Within r²SCAN, CaMg(TeO3)2 (No. 62) is found to have a cell volume per atom of 14 Å³ per atom. VReS4 (No. 51) was studied in r2SCAN+rVV10, where its calculated electronic band gap equals 0.2 eV. Within PBEsol, at 300 K with vibrations, schiavinatoite (NbBO4) is found to have a PBEsol volume at room temperature including vibrational effects of 8.91 Å³ per atom. Experiment gives it a volume of 8.81 Å³/atom (diffraction). Mn2HF3 (No. 84) was studied in r2SCAN+U, where its modulus of elasticity in shear equals 29 GPa and its Young's modulus equals 78 GPa. The (01-18) surface plane of Al3Si2 (No. 166) was studied in r²SCAN, where its specific surface energy equals 0.8 J/m2. IrOs2Te6 (No. 62) was studied in r²SCAN, where its B0 equals 112 GPa. Within the Boltzmann equation for a metal (on r2SCAN's electron-phonon coupling, with PBEsol's spin-orbit correction), LaTe (No. 194) (spin-orbit: if heavy) is found to have a resistivity due to phonon scattering at room temperature, calculated with the r2SCAN functional and any correction for spin-orbit interaction of 41.68 micro-ohm cm, an electrical resistivity due to phonon scattering at room temperature along the least resistive direction of 26.32 micro-ohm cm, a maximum-to-minimum directional resistivity ratio of 2.24, a r2SCAN electron mean free path at room temperature, including any spin-orbit correction of 6.6 nm, a τ_Drude (300 K, r2SCAN, SOC-corrected where applicable) of 13.1 fs and a r2SCAN square-wire resistivity ρ (w = 8 nm, T = 300 K, any SOC correction included) of 36.4 micro-ohm cm. Cs2HfGe2O6 (No. 166) was studied in r2SCAN+rVV10, where its cell volume per atom equals 16 Å³ per atom.